DFT results

formula	space group	theory	bulk modulus [GPa]	experiment
MnSiN2	Cm	MACE-MPA-0 (machine-learned potential)	133	-
wurtzite mercury(II) telluride	P6₃mc	PET-OMat-S (machine-learned potential)	32	HgTe (zincblende, F-43m): bulk modulus = 43 GPa
Sn₂GeSi₅	Pm	GFN1-xTB (tight binding)	64	-
zinc-blende cadmium monoxide	-	r²SCAN	108	CdO (Fm-3m): bulk modulus = 150 GPa (powder, high-pressure X-ray diffraction)